Simulation summary

AM05 run on ordered W0.25Mo0.75 (P2/m) finished: atomic volume = 15 A^3/atom
r2SCAN meta-GGA run on K2Nb4V2O13 (C2/m) finished: computed gap between occupied and unoccupied bands at the sampled k-points (may overestimate the band gap, reported as 0 below 0.1 eV) = 0.10 eV
DFT (PBEsol) run on Sc2Nb2CN3 (R-3m) finished: formation enthalpy = -1.3 eV atom⁻¹
PET-MAD-S 1.6 (machine-learned potential) run on LaIr3Si2 (P6/mmm) finished: atomic volume = 17 A^3/atom
DFT (PBEsol) run on ScInO3 (R3c) finished: atomic volume = 12 A^3/atom
DFT (PBEsol) run on molybdenum disulphide, nanosheet, both in-plane lattice constants changed by +1% finished: ionisation energy = 6.0 eV
DFT (PBEsol) run on ordered PbS0.5Se0.5, nanosheet, uniaxial strain εxx = +4%, x ∥ shortest lattice vector (remark: doubtful) finished: E_vac − E_CBM = 3.5 eV
DFT (PBEsol) run on tetragonal germania finished: computed lowest direct bandgap = 1.136 eV; vs observed: band gap = 4.68 eV (rutile)
DFT (PBE) run on AuAg2In (Fm-3m), under 3 GPa pressure finished: lattice constant a = 6.658 Å, mass density = 11.87 g cm⁻³, mean NN distance = 2.883 Å, d_min(Ag–first shell) = 2.883 Å, longest Ag–neighbour distance in the first coordination sphere = 2.883 Å, relative change in volume ΔV/V0 = -3.047 %
PBE+U run on FeGa2O4 (Imma) finished: magnetization M = 0.0 μ_B/atom
r2SCAN meta-GGA run on NbWTi2O8 (Cm), +0.5% biaxial strain in the (001) plane finished: longest Ti–neighbour distance in the first coordination sphere = 2.189 Å, perpendicular strain ε⊥ along the (001) normal = -0.262 %
DFT (PBEsol) run on MnZnAl4Te8 (C2), (001) plane strained biaxially by -1% finished: lattice constant a = 13.33 Å, unit-cell parameter b = 5.831 Å, lattice constant c = 11.87 Å, mass density = 4.993 g cm⁻³, mean NN distance = 2.635 Å, d_min(Mn–first shell) = 2.665 Å
DFT (PBEsol) run on TiW (Cmmm), -1.5% uniaxial strain parallel to [010] finished: longest Ti–neighbour distance in the first coordination sphere = 2.728 Å, mean ε_trans = 0.552 %
MACE-MPA-0 (machine-learned potential) run on VMn2Si (Fm-3m) finished: atomic volume = 11 A^3/atom
Stillinger-Weber (force field) run on ordered HgS0.2Te0.8 (R3m) (remark: without LO-TO splitting) finished: top zone-centre optical mode = 312 1/cm
DFT (PBE) run on Cr3NaN (P-4m2) finished: atomic volume = 13 A^3/atom
MACE-MPA-0 (machine-learned potential) run on Ta3AlC2 (P63/mmc), +3% uniaxial strain along [0001] finished: energy difference ΔE with respect to the unstrained lattice = 10.28 meV per atom, σ (uniaxial, tension positive) = 8.286 GPa
DFT (PBE) run on cadmium diphosphide (Pa-3) finished: N(E) within ~0.4 eV of EF = 0.488 states/eV per atom, total energy with respect to the P43212 structure = 327.7 meV per atom
r2SCAN meta-GGA run on zirconium nitride (P63/mmc), (11-20) plane strained biaxially by -1% finished: N(E) within ~0.2 eV of EF = 0.253 states/eV per atom, energy difference ΔE with respect to the unstrained lattice = 4.538 meV per atom, ⟨σ∥⟩ (tension positive) = -5.915 GPa
DFT-LDA run on In3Al2P4Sb (Cm) finished: average electron effective mass = 0.09 m_0
PBE+U run on RbNiHfO4 (Imm2) finished: computed gap between occupied and unoccupied bands at the sampled k-points (may overestimate the band gap, reported as 0 below 0.1 eV) = 1.95 eV
optB86b-vdW run on open-framework silicon (Si24) finished: atomic volume = 22 A^3/atom; vs observed: Si (Fd-3m): volume = 20.02 Å³/atom (298 K, diffraction)
rev-vdW-DF2 run on ordered Mg0.75Zn0.25S (R-3m) finished: formation enthalpy = -1.3 eV atom⁻¹
DFT-LDA run on HfMoO5 (I4mm) (remark: doubtful: it includes the strain energy of another functional's geometry) finished: formation enthalpy = -2.8 eV atom⁻¹